Computed values

Formula, Symmetry, System, Functional, Remark, Result, observed
Ba2MgSeO6, Fm-3m, -, DFT (PBEsol), doubtful, εs 16.3, -
MoWN, "Pmmn, No. 59", -, LAK, doubtful: it includes the strain energy of another functional's geometry, mixing energy relative to Mo₂N and W₂N in the Pmmn structure 11.43 meV per atom, -
Ti₂In, "Cmcm, No. 63", -1.5% biaxial strain in the (001) plane, r2SCAN meta-GGA, -, distance from In to its farthest first-shell neighbor 3.103 Å; strain perpendicular to the (001) plane 0.771 %, -
PbSn3Se2S2, Cmmm, -, HISS+SOC, -, mean atomic volume 26.2 A^3/atom, -
gold(I) bromide, "Cmme, No. 67", -, rVV10, -, mean atomic volume 28.3 A^3/atom, AuBr (I41/amd): volume = 27.85 Å³/atom (diffraction)
Mg₃Rh₄Al, "P4/mmm, No. 123", -, PET-OMat-S (machine-learned potential), -, elastic tensor component C44 79.13 GPa; Poisson's ratio from the Hill-averaged bulk and shear moduli 0.271; longitudinal wave speed cL in a polycrystal 5.489 km s⁻¹; vt (polycrystal) 3.077 km s⁻¹; Debye temperature derived from elastic moduli 415.8 K, -
Hf₃TiRh₂, "P4mm, No. 99", -2.25% biaxial strain in the (001) plane, HSE06 hybrid DFT, -, electronic density of states near the Fermi level (within about 0.2 eV) 0.387 states/eV per atom; strain energy per atom 15.51 meV per atom; average in-plane stress (tensile positive) -6.220 GPa, -
Rb2K2Sr3CaBi4, Fmm2, -, MACE-MPA-0+D3(BJ) (machine-learned potential), -, polycrystalline shear modulus in the Voigt-Reuss-Hill approximation 8.01 GPa; VRH-averaged elastic modulus E 20.92 GPa; Poisson's ratio from the Hill-averaged bulk and shear moduli 0.305; longitudinal wave speed cL in a polycrystal 2.496 km s⁻¹; vt (polycrystal) 1.322 km s⁻¹; Debye temperature derived from elastic moduli 126.7 K, -